Compound & Symmetry & Case & Functional & Calculated band gap [eV] & experiment \\
\hline
ZrP$_2$ & No. 191 & - & WC & 0.00 & - \\
cubic K3Sb & Fm-3m & - & GW (G0W0 from LDA) & 1.25 & band gap = 1.4 eV (cubic, p-type) \\
TiWRhCu & No. 99 & - & DFT (PBE) & 0.00 & - \\
ZrNbSi$_2$ & No. 166 & - & DFT (PBEsol) & 0.00 & - \\
YGaN$_2$ & No. 156 & - & DFT (PBE) & 1.02 & - \\
NiPtAl$_2$ & No. 123 & - & DFT (PBEsol) & 0.00 & - \\
KZnAs & P63/mmc & +0.5% uniaxial strain along [0001] & HSE06@PBE & 1.20 & - \\
VWCP & R3m & - & DFT (PBEsol) & 0.00 & - \\
InN & - & under 10 GPa pressure & HSE06+D3(BJ) & 1.01 & InN (wurtzite, P63mc) at ambient pressure: band gap = 0.7 eV (298 K, approximate) \\
rocksalt CaS & - & - & r2SCAN meta-GGA & 2.84 & band gap = 4.43 eV (NaCl type, single crystal, 2 K, indirect, X conduction band to Γ valence band) \\
ScAgSe$_2$ & No. 164 & - & DFT (PBEsol) & 0.39 & - \\
rocksalt InTe & - & biaxially strained by -2% in the (111) plane & r2SCAN meta-GGA & 0.00 & unstrained InTe (tetragonal TlSe-type, I4/mcm): band gap = 0.4 eV (77 K, scanning tunnelling spectroscopy) \\
ordered In$_{0.5}$Ga$_{0.5}$P & No. 156 & uniaxially strained by +2.4% along [0001] & GW (G0W0 from PBE) & 1.26 & unstrained In0.5Ga0.5P (phase not stated): band gap = 1.8 eV \\
c-BN & - & biaxially strained by -1% in the (110) plane & GW (G0W0 from PBE) & 5.96 & unstrained BN (zincblende, F-43m): band gap = 6.4 eV (300 K) \\
TlYTe2 & R-3m & - & PBE0@PBE & 1.49 & - \\
rocksalt LiI & - & under 1 GPa pressure & GLLB-SC & 7.14 & LiI (rock salt, Fm-3m) at ambient pressure: band gap = 6.1 eV (mostly low-temperature values) \\
ordered AlP$_{0.5}$Sb$_{0.5}$ & No. 115 & uniaxially strained by -1% along [100] & PBEsol0 & 1.76 & - \\
MoSiAs & No. 129 & - & AM05 & 0.00 & - \\
RbO$_2$ & No. 139 & - & revPBE & 0.00 & - \\
Ba$_3$PbF$_8$ & No. 221 & - & DFT (PBEsol) & 5.36 & - \\
B2 CoGa & - & - & WC & 0.00 & - \\
wurtzite ZnO & P63mc & -1.5% biaxial strain in the (0001) plane & HSE06@PBE & 2.57 & unstrained ZnO (P63mc): band gap = 3.4 eV \\
NiPd & No. 141 & - & DFT (PBEsol) & 0.00 & - \\
InP & - & under 4 GPa pressure & GW (G0W0 from PBE) & 1.54 & InP (F-43m): band gap = 1.3 eV (p-type) \\